{"formula": "TaNbC2", "sg": "P-3m1", "xc": "PBE", "atomic volume [Å³ per atom]": 12}
{"formula": "ZnMgO2", "sg": "I-42d", "xc": "PBEsol", "atomic volume [Å³ per atom]": 12}
{"formula": "cubic mercury difluoride", "experimental value": "volume = 14.17 Å³/atom (diffraction)", "xc": "optB88-vdW", "atomic volume [Å³ per atom]": 15}
{"formula": "hexagonal tantalum diboride", "experimental value": "volume = 8.93 Å³/atom (diffraction)", "xc": "PET-OMAD-S (machine-learned potential)", "atomic volume [Å³ per atom]": 9}
{"formula": "LiNCO", "sg": "R3m", "xc": "LDA", "atomic volume [Å³ per atom]": 10}
{"formula": "Rb3LiI4", "sg": "Pm-3m", "xc": "PET-OMAD-S (machine-learned potential)", "atomic volume [Å³ per atom]": 44}
{"formula": "AlCl3 (aluminium trichloride)", "sg": "R-3c", "experimental value": "AlCl3 (C2/m): volume = 22.09 Å³/atom (diffraction)", "xc": "PBEsol", "atomic volume [Å³ per atom]": 20}
{"formula": "Os", "sg": "P63/mmc", "experimental value": "volume = 13.98 Å³/atom (diffraction)", "xc": "revTPSS", "atomic volume [Å³ per atom]": 14}
{"formula": "marcasite-type iron diselenide", "experimental value": "volume = 16.61 Å³/atom (diffraction)", "xc": "PET-OMAD-S (machine-learned potential)", "atomic volume [Å³ per atom]": 16}
{"formula": "Au2S (digold sulfide)", "sg": "Pn-3m", "experimental value": "volume = 21.09 Å³/atom (diffraction)", "xc": "r²SCAN", "atomic volume [Å³ per atom]": 24}
{"formula": "rock-salt RbCl", "sg": "Fm-3m", "case": "at 2 GPa", "experimental value": "RbCl (Fm-3m) at ambient pressure: volume = 35.63 Å³/atom (diffraction)", "xc": "PBEsol", "atomic volume [Å³ per atom]": 32}
{"formula": "Sr4TeS3", "sg": "Pm-3m", "xc": "LDA", "atomic volume [Å³ per atom]": 28}
{"formula": "fcc Ir", "sg": "Fm-3m", "experimental value": "volume = 14.15 Å³/atom (diffraction)", "xc": "r²SCAN", "atomic volume [Å³ per atom]": 14}
{"formula": "TiTa3C4", "sg": "Cmmm", "xc": "PBEsol", "atomic volume [Å³ per atom]": 11}
{"formula": "VZrTi2N4", "sg": "P4/mmm", "xc": "PBEsol", "atomic volume [Å³ per atom]": 10}
{"formula": "bcc Sn", "sg": "Im-3m", "experimental value": "Sn (I41/amd): volume = 27.05 Å³/atom (diffraction)", "xc": "r²SCAN", "atomic volume [Å³ per atom]": 27}
{"formula": "BaAg2S2", "sg": "P-3m1", "experimental value": "volume = 23.97 Å³/atom (diffraction)", "xc": "PBEsol", "atomic volume [Å³ per atom]": 23}
{"formula": "WTa", "sg": "P4/nmm", "case": "2 + 2 superlattice", "xc": "SevenNet-0 (machine-learned potential)", "atomic volume [Å³ per atom]": 17}
{"formula": "cubic potassium zinc trifluoride", "experimental value": "volume = 13.29 Å³/atom (diffraction)", "xc": "PBE", "atomic volume [Å³ per atom]": 14}
{"formula": "L10 titanium monoaluminide", "case": "at 4 GPa", "xc": "LDA", "atomic volume [Å³ per atom]": 15}
{"formula": "InScN2", "sg": "P-4m2", "case": "+1.2% uniaxial strain along [001]", "xc": "PET-MAD-S 1.6 (machine-learned potential)", "atomic volume [Å³ per atom]": 15}
{"formula": "Ga2NP", "sg": "Pmc2_1", "xc": "PBEsol", "atomic volume [Å³ per atom]": 15}
{"formula": "AlInN2", "sg": "R3m", "xc": "PBE", "atomic volume [Å³ per atom]": 13}
{"formula": "hcp Li", "sg": "P63/mmc", "case": "+1.5% uniaxial strain along [0001]", "experimental value": "unstrained Li (P63/mmc): volume = 21.34 Å³/atom (78 K, diffraction)", "xc": "r²SCAN", "atomic volume [Å³ per atom]": 21}
{"formula": "antifluorite Li2Se", "sg": "Fm-3m", "case": "+2% biaxial strain in the (111) plane", "experimental value": "unstrained Li2Se (Fm-3m): volume = 18.05 Å³/atom (diffraction)", "xc": "PET-OMat-S (machine-learned potential)", "atomic volume [Å³ per atom]": 19}
{"formula": "NiI (nickel(I) iodide)", "sg": "Fm-3m", "xc": "r²SCAN", "atomic volume [Å³ per atom]": 20}
{"formula": "AlSb", "sg": "F-43m", "experimental value": "volume = 28.86 Å³/atom (diffraction)", "xc": "PBE", "atomic volume [Å³ per atom]": 30}
{"formula": "MoGe", "sg": "P-6m2", "xc": "PBEsol", "atomic volume [Å³ per atom]": 16}
{"formula": "sphalerite-type cadmium(II) selenide", "experimental value": "CdSe (P63mc): volume = 28.05 Å³/atom (diffraction)", "xc": "rSCAN", "atomic volume [Å³ per atom]": 29}
{"formula": "RbSe3Cl", "sg": "R3m", "xc": "PBEsol", "atomic volume [Å³ per atom]": 32}
{"formula": "zinc-blende gallium monoarsenide", "sg": "F-43m", "case": "at 1 GPa", "experimental value": "GaAs (F-43m) at ambient pressure: volume = 22.59 Å³/atom (diffraction)", "xc": "PET-OMAD-S (machine-learned potential)", "atomic volume [Å³ per atom]": 22}
{"formula": "NbTaSi", "sg": "P3m1", "xc": "PBEsol", "atomic volume [Å³ per atom]": 17}